Computed values

crystal, symmetry, functional, volume [Å³ per atom], measured
monoclinic YFeF6, #12, r2SCAN+rVV10, 13.0, -
Co2IrPdSi2, P-4m2, DFT-PBEsol, 13.4, -
cubic V6CoRh, #200, MACE-MPA-0 (machine-learned potential), 12.9, -
triclinic Cd2SnPbP3Sb, #1, DFT-PBEsol, 27.7, -
rhombohedral Mo2AlC, #160, DFT-PBEsol, 13.0, -
sphalerite ZnTe, -, optB88-vdW, 30.0, volume = 28.22 Å³/atom (diffraction)
YNi2CuGa4, R-3m, DFT-r2SCAN, 15.3, -
monoclinic Hg2SO4, #13, rev-vdW-DF2, 17.0, "volume = 16.59 Å³/atom (295 K, diffraction)"